Computed values

- Nb₅N₆ (space group P6₃/mcm, #193): DFT-LDA a 5.154 angstrom, unit-cell parameter c 10.26 angstrom, ρ_calc 7.715 g/cm³, mean distance to the closest neighbouring atom 2.129 angstrom [experiment: a = 5.193, c = 10.38 Å (diffraction)]
- BiSbTe₂Se, two-dimensional (2D) nanosheet: DFT (PBEsol) (remark: doubtful) ionization energy 5.5 eV
- SnPbSeTe (space group R3m, #160): DFT (PBE) lowest zone-center optical phonon frequency (negative if imaginary) -25.82 cm⁻¹
- Ge₃Sn₃N₈ (space group Pm, #6): DFT (PBE) (remark: doubtful) harmonic average of the effective mass of holes over crystal directions 2.415 mₑ
- bismuth tungstate (space group Cmce, #64): revPBE computed bandgap energy 0.7 eV
- copper gallium diselenide (space group P4/mmm, #123), +1.5% [001] uniaxial strain: DFT (PBEsol) a 3.692 angstrom, unit-cell parameter c 5.243 angstrom, ρ_calc 6.766 g/cm³, mean distance to the closest neighbouring atom 2.611 angstrom, shortest Cu–neighbor distance in the first coordination shell 2.611 angstrom, largest Cu–ligand distance in the first coordination shell 2.621 angstrom [experiment: unstrained CuGaSe2 (chalcopyrite, I-42d): density = 5.56 g/cm³]
- FeRu (space group Pm-3m), +2% biaxial strain in the (001) plane: DFT (PBE) net spin moment 0.0 μB/atom
- Ca2CdSnF8 (space group P4mm): PBE+D3(BJ) a 4.325 angstrom, unit-cell parameter c 9.595 angstrom, ρ_calc 4.287 g/cm³, mean distance to the closest neighbouring atom 2.232 angstrom
- SnZrSr₂O₆ (space group I4/m, #87), biaxially strained by -2.4% in the (100) plane: DFT (PBEsol) average in-plane normal stress (+ tensile, − compressive) -8.311 GPa
- GaNbO4 (space group Cmmm): DFT (PBE) CBM effective mass 0.61 mₑ
- zinc selenide: AM05+SOC computed bandgap energy 1.2 eV [experiment: band gap = 2.58 eV (sphalerite, at Γ)]
- PbSiGe2 (space group P3m1), -1.5% uniaxial strain along [11-20]: DFT (PBEsol) average Poisson strain 0.353 %
- Pb₃MnSe₂Te₂ (space group Pm, #6): r2SCAN meta-GGA (remark: not the ground state) CBM effective mass 0.21 mₑ
- PdCs₂F₆ (space group Fm-3m, #225): DFT (PBEsol) average volume per atom 20 Å^3/atom [experiment: volume = 20.25 Å³/atom (diffraction)]
- W3MoO12 (space group P4), -1% biaxial strain in the (100) plane: PET-OMat-S (machine-learned potential) strain energy per atom 2.134 meV per atom, average in-plane normal stress (+ tensile, − compressive) -2.438 GPa
- HfTiVN3 (space group I4mm): rev-vdW-DF2 electronic density of states near the Fermi level (within about 0.2 eV) 0.508 states/eV per atom
- dhcp copper, +1% [11-20] uniaxial strain: DFT (PBEsol) average volume per atom 11 Å^3/atom [experiment: unstrained Cu (Fm-3m): volume = 11.58 Å³/atom (diffraction)]
- AlCo₂Ir (space group P4/mmm, #123): DFT (PBE) (remark: without LO-TO splitting) top zone-centre optical mode 310 cm⁻¹
- Bi₂As₂SeS₃Te₂, two-dimensional (2D) nanosheet, using the Bi₂Sb₂SeS₃Te₂ cell parameters: DFT (PBE) mean distance to the closest neighbouring atom 2.653 angstrom, distance between the outermost atomic planes 6.700 angstrom, mean bond length between the As site and its 3 nearest neighbours 2.568 angstrom
- V₄TiZrSi₁₂ (space group P2, #3): LAK electronic density of states near the Fermi level (within about 0.4 eV) 0.323 states/eV per atom
- ZnPbSSe (space group Amm2, #38): rev-vdW-DF2 electronic density of states near the Fermi level (within about 0.2 eV) 0.279 states/eV per atom, average v_F 3.682 10⁵ m/s
- Pb2HfTiO6 (space group P4/mmm): r²SCAN+rVV10 formation energy per atom -2.7 eV per atom
- Zn₂SeTe (space group Pmn2₁, #31), Pm ordering, 50% unlike pairs: DFT (PBEsol) ρ_calc 5.593 g/cm³, mean distance to the closest neighbouring atom 2.484 angstrom
- WNbS₂Se₂ (space group P-6m2, #187): rev-vdW-DF2 electronic density of states near the Fermi level (within about 0.2 eV) 0.483 states/eV per atom
- SnSi₃ (space group P3m1, #156), -1.6% [11-20] uniaxial strain: DFT-LDA lowest zone-center optical phonon frequency (negative if imaginary) 64.36 cm⁻¹
- AlGa₃InY₃N₈ (space group Pm, #6): revPBE computed bandgap energy 1.1 eV
- V₃Ta₂CN₄ (space group I4/mmm, #139): PET-MAD-S 1.6 (machine-learned potential) bulk elastic modulus 276 GPa
- zirconium titanate (space group Cmmm, #65), +0.75% [010] uniaxial strain: DFT (PBEsol) (remark: doubtful) CBM effective mass 0.91 mₑ
- ZnCdSeTe (space group P3m1, #156), (11-20)-plane biaxial strain: +2.25%, cell clamped out of plane: DFT (PBE) mean distance to the closest neighbouring atom 2.618 angstrom, shortest Zn–neighbor distance in the first coordination shell 2.527 angstrom, largest Zn–ligand distance in the first coordination shell 2.721 angstrom
- Mg₂HgS₂Se (space group Imm2, #44): DFT (PBEsol) (remark: doubtful) harmonic average of the effective mass of holes over crystal directions 0.823 mₑ
- thenardite (sodium sulfate) (space group Fddd, #70), +3% [100] uniaxial strain: PBE+D3(BJ) computed lowest direct band-gap energy E_dir 5.419 eV
- NiCo3 (space group Pm-3m): PET-OMat-S (machine-learned potential) isotropic aggregate V_P 5.818 km s⁻¹, polycrystalline shear wave velocity 3.255 km s⁻¹, elastic-constant Debye temperature T_D 487.7 K